C40 VSi2 (P6422)
functional: DFT-PBEsol
density of states within about 0.4 eV of the Fermi energy: 0.464 states/eV per atom

Pb3MgSe2Te2 (R-3m), neutral Pb vacancy (next to 6 Te), 32-atom cell
functional: PBEsol0
calculated max. energy gap near E_F: 0.889 eV
calculated ε(lowest unoccupied) − ε(highest occupied): 0.482 eV

rhombohedral Mg₄ZnCd₃Te₈ (R3m)
functional: PET-OMat-S (machine-learned potential)
average volume per atom: 35 Å3/atom

cubic Li₃In (Fm3̄m)
functional: DFT-PBEsol
density of states within about 0.2 eV of the Fermi energy: 0.392 states/eV per atom
Fermi-surface average of v_F: 8.670 10⁵ m/s

TaS2 (R-3m), sheet, 4 layers
functional: PBE+D3(BJ)
density of states within about 0.2 eV of the Fermi energy: 0.483 states/eV per atom

orthorhombic InGa₃P₂As₂ (Fmm2)
functional: PBE+D3(BJ)
remark: doubtful: it includes the strain energy of another functional's geometry
alloy formation enthalpy from the P4̄m2 parent compounds In₂PAs and Ga₂PAs: 9.311 meV atom⁻¹

Ge3Sn3N8 (P-6)
functional: PW91
remark: doubtful
directionally averaged hole effective mass (harmonic mean): 2.376 mₑ

tetragonal CeAgSb₂(100) surface (P4/nmm), d_slab = 8.7 Å
functional: PET-OMat-S (machine-learned potential)
surface energy: 0.8 J m-2

TaNbP2 (Pc)
functional: DFT-PBEsol
K_0: 211 GPa

cubic ordered Zr₀.₂₅Ti₀.₇₅N (Pm3̄m)
functional: DFT-PBEsol
density of states within about 0.4 eV of the Fermi energy: 0.405 states/eV per atom

Li2SiO3 (Cmc21)
functional: DFT-r2SCAN
calculated band-gap energy: 6.0 eV

trigonal In₃Ga₂AlN₆ (P3m1), neutral Ga antisite on the In site (Ga(In)) (site 1 of 3), 36-atom supercell
functional: DFT-PBEsol
average nearest-neighbor outward relaxation at the defect site: -0.160 Å
maximum host-atom displacement Δr_max: 0.167 Å

tetragonal zinc telluride (I4̄m2), Li atom occupying a Zn lattice site (Li(Zn)), biaxial ε_∥ = +1.5% on (001), 25% Li
functional: DFT-PBE
calculated max. energy gap near E_F: 1.582 eV
calculated ε(lowest unoccupied) − ε(highest occupied): 0.000 eV
measured: undoped ZnTe (F-43m): band gap = 2.39 eV (2 K)

trigonal Pb₃SeTe₂(101̄0) surface (P3̄m1), d_slab = 15.8 Å
functional: DFT-PBE
surface energy: 0.3 J m-2

ferrite (elemental iron)
functional: DFT-PBE
average volume per atom: 11 Å3/atom
measured: volume = 11.78 Å³/atom (diffraction)

cubic lithium sulphide(110) surface, d_slab = 10.1 Å
functional: DFT-r2SCAN
VBM depth below vacuum: 5.7 eV